Computed values

Compound, Symmetry, Case, Method, Remark, Result, measured
V2InTlO6, #148, R-3 order with 0% unlike pairs, PBE, -, volume 24.8 Å³/atom, -
Zn3Mg4O7, #160, -, PBE, doubtful: it includes the strain energy of another functional's geometry, energy per atom referenced to the R-3m-ordered phase with 43% unlike pairs 1.179 meV/atom, -
CuCdO2, #123, -, rev-vdW-DF2, doubtful, DOS within ~0.2 eV of EF 0.194 states/eV per atom, -
SnSi5C6, #156, +2.4% biaxial strain in the (0001) plane, HSE06@PBE, -, calculated energy gap 1.98 eV, -
Ge5Sn, #156, -, SevenNet-l3i5 (machine-learned potential), -, volume 25.5 Å³/atom, -
CoTmKF6, #150, -, PBE+U, -, formation enthalpy -3.47 eV per atom, -
FeSi-type AlPt, -, -, rSCAN, doubtful, DOS within ~0.2 eV of EF 0.161 states/eV per atom, -
TaSe2, -, two-dimensional structure, PBEsol, -, mean nearest-neighbour (NN) spacing 2.587 angstrom; vertical distance between the top and bottom atoms 3.341 angstrom; unit-cell edge length a 3.421 angstrom; average nearest-neighbor distance at the 3-coordinate Se site 2.587 angstrom, -
CdHgZn2Se4, P3m1, +3% biaxial strain in the (0001) plane, PET-OMAD-S (machine-learned potential), -, "E_strained − E_unstrained 12.61 meV/atom; average in-plane normal stress (+ tensile, − compressive) 2.578 GPa", -
Nb2CN, #166, -0.75% biaxial strain in the (0001) plane, SevenNet-l3i5 (machine-learned potential), -, "E_strained − E_unstrained 1.450 meV/atom; average in-plane normal stress (+ tensile, − compressive) -2.732 GPa", -
GaNi2Ti2P, #160, -, PBE, -, harmonic average of the effective mass of holes over crystal directions 0.856 m0; G_VRH 78.56 GPa; polycrystalline Young's modulus (Hill) 200.0 GPa; stiffness matrix element C11 256.1 GPa; stiffness matrix element C12 98.11 GPa, -
RuNiSi2, Pmn21, -, r²SCAN+rVV10, -, formation enthalpy -0.60 eV per atom, -
Y2Ti4O9, #146, -, MACE-MPA-0 (machine-learned potential), without LO-TO splitting, highest phonon wavenumber at q = 0 (without LO–TO splitting) 466 cm-1, -
MoP, #109, -, PET-OMat-S (machine-learned potential), -, volume 14.5 Å³/atom, MoP (P-6m2): volume = 14.35 Å³/atom (diffraction)
Cs3MnF7, P4/mbm, -, PBE+U, -, maximum atom-resolved spin moment 2.970 μ_B, -
CdI2-type NiTe2, -, -1% biaxial strain in the (0001) plane, LDA, -, "⟨vF⟩ 6.427 10⁵ m/s; E_strained − E_unstrained 1.954 meV/atom; average in-plane normal stress (+ tensile, − compressive) -1.479 GPa", -
GeO2, #56, -, r²SCAN, -, harmonic average of the effective mass of holes over crystal directions 2.810 m0, -
FeZn, Pm-3m, -, optB86b-vdW, -, volume 12.2 Å³/atom, -
KO4Cl, #216, -, GLLB-SC, -, calculated energy gap 9.54 eV, KO4Cl (Pnma): band gap = 6.0 eV (approximate value)
BaFCl, F-43m, -, LDA, without LO-TO splitting, highest phonon wavenumber at q = 0 (without LO–TO splitting) 219 cm-1, -
Li5PS4Cl2, Amm2, "+1% biaxial strain in the (001) plane, other dimensions held", HSE06@PBE, -, calculated Eg (direct) 4.030 eV, -
Pt2Si, I4/mmm, -, PBE, -, volume 15.8 Å³/atom, volume = 15.49 Å³/atom (diffraction)
SiV2MoO10, -, "two-dimensional structure, +3% uniaxial strain in its plane, at right angles to a shortest lattice vector, other dimensions held", LDA, -, calculated energy gap 1.85 eV, -
Mn2Na4O5, #70, -, PBE+U, -, formation enthalpy -1.89 eV per atom, -